Simulation summary

Calculations on tetragonal Sc2Co [#140] with r2SCAN yield a highest magnetic moment on any atom of 0.87 Bohr magnetons, a net magnetization of 0.00 T and a magnitude of the spin polarization at the Fermi level of 0.0 %.
Calculations on Co2Pt [Cmcm] with PBE yield a highest magnetic moment on any atom of 1.86 Bohr magnetons, a net magnetization of 1.21 T, a magnitude of the spin polarization at the Fermi level of 59 % and an energy by which FM order is favored over the best competing order of 119 meV per magnetic atom.
With r2SCAN, we obtain for tetragonal LiV4O4F [#139] a highest magnetic moment on any atom of 2.12 Bohr magnetons, a net magnetization of 0.00 T and an energy by which FM order is favored over the best competing order of -373 meV per magnetic atom.
With r2SCAN+rVV10, we obtain for Mn4Rh5Ge [R-3m] a highest magnetic moment on any atom of 3.90 Bohr magnetons, a net magnetization of 0.00 T, a magnitude of the spin polarization at the Fermi level of 0.0 % and an energy by which FM order is favored over the best competing order of -14 meV per magnetic atom.
Calculations on KMo2O6 [P4/m] with r2SCAN+U (remark: the magnetic order is undecided) yield a highest magnetic moment on any atom of 0.32 Bohr magnetons, a net magnetization of 0.03 T and a magnitude of the spin polarization at the Fermi level of 2 %.
Calculations on cubic Ti2VAl [#225] with PBE yield a highest magnetic moment on any atom of 1.20 Bohr magnetons, a net magnetization of 0.25 T, a magnitude of the spin polarization at the Fermi level of 54 % and an energy by which FM order is favored over the best competing order of 55 meV per magnetic atom.
With r2SCAN, we obtain for cubic K3Cr4F12 [#229] a highest magnetic moment on any atom of 3.07 Bohr magnetons, a net magnetization of 0.65 T, a magnitude of the spin polarization at the Fermi level of 100 % and an energy by which FM order is favored over the best competing order of 19 meV per magnetic atom.
Calculations on Fe6RhP [I4/mmm] with r2SCAN yield a highest magnetic moment on any atom of 2.94 Bohr magnetons, a net magnetization of 2.11 T, a magnitude of the spin polarization at the Fermi level of 41 % and an energy by which FM order is favored over the best competing order of 156 meV per magnetic atom.
With PBE, we obtain for monoclinic Ca2CoFeO6 [#14] a highest magnetic moment on any atom of 2.36 Bohr magnetons, a net magnetization of 0.50 T, a magnitude of the spin polarization at the Fermi level of 48 % and an energy by which FM order is favored over the best competing order of 4.5 meV per magnetic atom.
With r2SCAN+U, we obtain for monoclinic Bi2MnFeO6 [#7] a highest magnetic moment on any atom of 3.85 Bohr magnetons, a net magnetization of 0.00 T and an energy by which FM order is favored over the best competing order of -95.8 meV per magnetic atom.
With r2SCAN, we obtain for K4Na5Rh2O9 [P-1] a highest magnetic moment on any atom of 1.48 Bohr magnetons, a net magnetization of 0.00 T and an energy by which FM order is favored over the best competing order of -5 meV per magnetic atom.
With HSE06, we obtain for KO3 [Imm2] a highest magnetic moment on any atom of 0.30 Bohr magnetons, a net magnetization of 0.00 T and an energy by which FM order is favored over the best competing order of 0.0 meV per magnetic atom.
With r2SCAN+rVV10, we obtain for rhombohedral BiMnSe2Br [#166] a highest magnetic moment on any atom of 4.55 Bohr magnetons, a net magnetization of 0.00 T and an energy by which FM order is favored over the best competing order of -1 meV per magnetic atom.
With r2SCAN, we obtain for α-europium(II) metaborate (remark: the magnetic order is undecided) a highest magnetic moment on any atom of 6.76 Bohr magnetons, a net magnetization of 0.96 T and an energy by which FM order is favored over the best competing order of 0.0 meV per magnetic atom.
With PBE, we obtain for tetragonal CsFe2P2 [#139] a highest magnetic moment on any atom of 0.33 Bohr magnetons, a net magnetization of 0.00 T, a magnitude of the spin polarization at the Fermi level of 0.0 % and an energy by which FM order is favored over the best competing order of -1 meV per magnetic atom.
Calculations on RbMn4As3 [R3m] with r2SCAN+rVV10 yield a highest magnetic moment on any atom of 4.08 Bohr magnetons, a net magnetization of 0.00 T and an energy by which FM order is favored over the best competing order of -311.8 meV per magnetic atom.
With r2SCAN, we obtain for tetragonal NiPt5Be [#123] a highest magnetic moment on any atom of 1.02 Bohr magnetons, a net magnetization of 0.00 T, a magnitude of the spin polarization at the Fermi level of 0.0 % and an energy by which FM order is favored over the best competing order of -32 meV per magnetic atom.
Calculations on triclinic NiGa2Se4 [#1] with r2SCAN (remark: the magnetic order is undecided) yield a highest magnetic moment on any atom of 1.37 Bohr magnetons, a net magnetization of 0.00 T and an energy by which FM order is favored over the best competing order of -1 meV per magnetic atom.
Calculations on triclinic CoHBO3 [#2] with r2SCAN yield a highest magnetic moment on any atom of 2.53 Bohr magnetons, a net magnetization of 0.00 T and an energy by which FM order is favored over the best competing order of -13.7 meV per magnetic atom.
Calculations on tetragonal MnCoPt [#129] with r2SCAN (remark: the magnetic order is undecided) yield a highest magnetic moment on any atom of 3.74 Bohr magnetons, a net magnetization of 0.00 T, a magnitude of the spin polarization at the Fermi level of 0.0 % and an energy by which FM order is favored over the best competing order of -0.7 meV per magnetic atom.
Calculations on tetragonal Cu2Mn3Te4 [#121] with r2SCAN+rVV10 (remark: the magnetic order is undecided) yield a highest magnetic moment on any atom of 4.23 Bohr magnetons, a net magnetization of 0.00 T and an energy by which FM order is favored over the best competing order of -243 meV per magnetic atom.
With r2SCAN, we obtain for hexagonal NbFe6Ge6 [#191] a highest magnetic moment on any atom of 2.51 Bohr magnetons, a net magnetization of 0.00 T, a magnitude of the spin polarization at the Fermi level of 0.0 % and an energy by which FM order is favored over the best competing order of -30 meV per magnetic atom. When NbFe6Ge6 (P6/mmm) is measured, the ordered moment is 2.05 μB (for Fe, 2 K, powder neutron diffraction).
Calculations on orthorhombic MnNi4Pt [#38] with r2SCAN yield a highest magnetic moment on any atom of 3.64 Bohr magnetons, a net magnetization of 1.13 T, a magnitude of the spin polarization at the Fermi level of 51 % and an energy by which FM order is favored over the best competing order of 42 meV per magnetic atom.
With r2SCAN+U, we obtain for cubic Ba2FeOsO6 [#225] a highest magnetic moment on any atom of 3.96 Bohr magnetons, a net magnetization of 0.00 T and an energy by which FM order is favored over the best competing order of -118.4 meV per magnetic atom.